Simulation summary

Compound  Symmetry  System  Theory  Result  experiment
rutile O2V  P4_2/mnm, No. 136  W at the vanadium position (W(V)), 1 out of 8  PBE  lattice constant a 4.620 Å; lattice constant c 2.892 Å; mean distance from the doped site to its 6 nearest neighbours 1.938 Å; change in volume per atom 3.089 %  -
ordered Mo0.5W0.5SSe  -  freestanding sheet  PBEsol  lattice constant a 3.207 Å; mean distance to the nearest neighbour 2.436 Å; height between the outermost atoms 3.235 Å; mean distance from W to its 6 nearest neighbours 2.459 Å; mean distance from Mo to its 6 nearest neighbours 2.458 Å  -
Ac3La  -  (111) slab, around 9 Å in thickness  PBEsol  lattice constant a 7.686 Å; mean distance to the nearest neighbour 3.731 Å; height between the outermost atoms 6.143 Å  -
mitrofanovite Pt3Te4  R-3m  -  PBE+D3(BJ)  lattice constant a 4.002 Å; lattice constant c 34.82 Å  a = 3.99, c = 35.4 Å (trigonal layered mitrofanovite, single crystal, hexagonal setting, synchrotron X-ray diffraction)
zinc-blende CdTe  -  In at the Cd position (In(Cd)), 1 out of 16  PBE  lattice constant a 6.626 Å; mean distance from the doped site to its 4 nearest neighbours 2.941 Å; change in volume per atom 1.399 %  -
YCI  -  Lu substituting for Y in a sheet, 1 in 8  PBE  lattice constant a 3.895 Å; lattice constant b 7.312 Å; height between the outermost atoms 6.958 Å; mean distance from the doped site to its 5 nearest neighbours 2.556 Å; change in area per atom -0.476 %  -
LiBiO3  R-3c  -  PBEsol  lattice constant a 5.404 Å; lattice constant c 14.23 Å; density 7.308 g/cm³; mean distance to the nearest neighbour 1.952 Å; mean distance from Li to its 3 nearest neighbours 1.911 Å  -
ordered Ta0.5Nb0.5Al3  C2/m, No. 12  -  PBEsol  lattice constant a 9.353 Å; lattice constant b 3.826 Å; lattice constant c 7.655 Å  -
AlGaN3Sc  P3m1, No. 156  Si at the Ga position (Si(Ga)) (site 2 of 2), 1 out of 6  PBE  lattice constant a 3.259 Å; lattice constant c 15.92 Å; mean distance from the doped site to its 4 nearest neighbours 1.802 Å; change in volume per atom -1.019 %  -
ordered AlIn0.5Ga0.5O3  P-3m1, No. 164  Cl at the O position (Cl(O)) (next to 1 Al and 3 Ga), 5.56% Cl-doped  LDA  lattice constant a 3.177 Å; lattice constant c 12.13 Å; mean distance from the doped site to its 4 nearest neighbours 2.360 Å; change in volume per atom 5.983 %  -
PbSiC2  P3m1  Ga substituting for Si (site 2 of 3), 1 in 9  r2SCAN  lattice constant a 3.400 Å; lattice constant c 17.06 Å; mean distance from the doped site to its 4 nearest neighbours 2.122 Å; change in volume per atom 0.803 %  -
CN2Zr3  I4/mmm, No. 139  O at the N position (O(N)), 1 out of 10  PBEsol  lattice constant a 3.246 Å; lattice constant c 13.83 Å; mean distance from the doped site to its 6 nearest neighbours 2.371 Å; change in volume per atom 0.094 %  -